DFT results

PBEsol+DMFT run on PrCrO4 in I41/amd, (100) surface, 10.8 Å film (remark: 4f levels left out) finished: calculated electronic band gap = 0.00 eV
DFT (LDA) run on Ir3Pt in R-3m finished: calculated electronic band gap = 0.00 eV
DFT-PBEsol run on CaCuBi in No. 189 finished: calculated electronic band gap = 0.00 eV
EV93 run on LaRu2GeN(100) surface in No. 63, 7.9 Å film finished: calculated electronic band gap = 0.00 eV
HISS run on Cu6InSn in P-6m2 finished: calculated electronic band gap = 0.00 eV
DFT-PBEsol run on Ca2ZnO3(110) surface in No. 36, 11.2 Å film (remark: doubtful: the cells may differ in a second way, such as a distortion that only some of them made, so their differences needn't come from the stated change) finished: calculated electronic band gap = 2.01 eV
M08-SO run on Li4V4Os4SnPb3 in P-43m finished: calculated electronic band gap = 3.08 eV
DFT-r2SCAN run on ZrAuIn, (10-10)-oriented slab, about 12 Å thick (on the ordered crystal's own axes), with Cu for the outermost Au finished: calculated electronic band gap = 0.00 eV
DFT-r2SCAN run on YCuSi in No. 194 finished: calculated electronic band gap = 0.00 eV
HISS+SOC run on Fe2P-type Pt2Ge finished: calculated electronic band gap = 0.00 eV
HISS run on wurtsalt ZnZrN2(11-20) surface, 9.8 Å film finished: calculated electronic band gap = 3.74 eV
HISS run on PdAuIn4(101) surface in No. 123, 7.4 Å film finished: calculated electronic band gap = 0.00 eV
DFT (LDA) run on YRhBi2 in P4/nmm, (100) surface, 9.0 Å film finished: calculated electronic band gap = 0.00 eV
PBEsol+SOC run on NdAl2Ge2(11-20) surface in No. 164, 4.2 Å film finished: calculated electronic band gap = 0.00 eV
HSEsol+SOC run on BaIrPdIn2(100) surface in No. 129, 9.3 Å film finished: calculated electronic band gap = 0.00 eV
HISS+SOC run on RaAgSF in No. 129 finished: calculated electronic band gap = 2.67 eV
DFT-PBEsol run on CaPb4S5 in Immm finished: calculated electronic band gap = 0.69 eV
DFT-HSE06 run on Hf2ZrSiC4(11-20) surface in No. 156, 8.7 Å film finished: calculated electronic band gap = 1.50 eV
DFT-HSE06 run on InGa2AlP4 in P3m1, (11-20) surface, 5.9 Å film finished: calculated electronic band gap = 1.84 eV
r²SCAN+SOC run on HgSbAs in P3m1, (11-20) surface, 21.8 Å film finished: calculated electronic band gap = 0.00 eV
DFT (LDA) run on bismuth telluride chloride (BiTeCl) in No. 186, two-dimensional structure, 2 layers finished: calculated electronic band gap = 0.94 eV; vs experimental value: BiTeCl (P63mc): band gap = 0.77 eV (an absorption edge that doping may raise slightly, at 5 K, by infrared transmission, on thin flakes)
DFT-PBEsol run on BaLaZn2Si2(11-20) surface in No. 164, 8.5 Å film finished: calculated electronic band gap = 0.00 eV
DFT-HSE06 run on 2H-tungsten telluride finished: calculated electronic band gap = 1.25 eV; vs experimental value: WTe2 (6-layer polytype, Pmn21): band gap = 0.03 eV (film, doped, 2 layers, 10 K, ARPES)
r²SCAN+D3(BJ) run on PH4I in No. 129, two-dimensional structure, 2 layers finished: calculated electronic band gap = 3.65 eV
DFT-HSE06 run on La2IrRhAu in No. 6 finished: calculated electronic band gap = 0.00 eV
DFT-r2SCAN run on W2Mo5(001) surface in No. 139, 11.0 Å film finished: calculated electronic band gap = 0.00 eV
DFT-HSE06 run on CrFe2Pd8(100) surface in No. 12, 13.2 Å film (remark: not the ground state) finished: calculated electronic band gap = 0.00 eV
DFT-r2SCAN run on Pb3CdTe4 in No. 166 finished: calculated electronic band gap = 0.61 eV
HSE03 run on HfZrS2Se2 in C2/m, sheet, 5 layers finished: calculated electronic band gap = 1.22 eV
EV93 run on molybdenum(IV) telluride (MoTe2) in No. 187 finished: calculated electronic band gap = 1.07 eV; vs experimental value: MoTe2 (2H): band gap = 1.0 eV (bulk, approximate value)
HISS run on ScSbSe3 in No. 11, two-dimensional structure, 2 layers finished: calculated electronic band gap = 1.43 eV
DFT-r2SCAN run on Hg2Zn3S4Se in Cm, (010) surface, 5.9 Å film finished: calculated electronic band gap = 1.92 eV